C₇H₉NO₆S [P-1, no. 2], at p = 1.5 GPa by SevenNet-l3i5+D3(BJ) (machine-learned potential) => volume 8.5 Å³/atom; vs expt.: C7H9NO6S (P-1) at ambient pressure: volume = 9.66 Å³/atom (293 K, diffraction)
molybdenum telluride (Mo₃Te₄) [R-3, no. 148] by PET-MAD-S 1.6 (machine-learned potential) => formation energy -0.30 eV/atom
scandium bismuth oxide (Sc₃BiO₇) [Cmcm, no. 63] by r2SCAN => hole mass (harmonic mean over directions) 1.389 m_e
C₁₀H₁₆N₂O₈Pd [P1, no. 1], at p = 1.5 GPa by r²SCANh => computed smallest direct gap 3.843 eV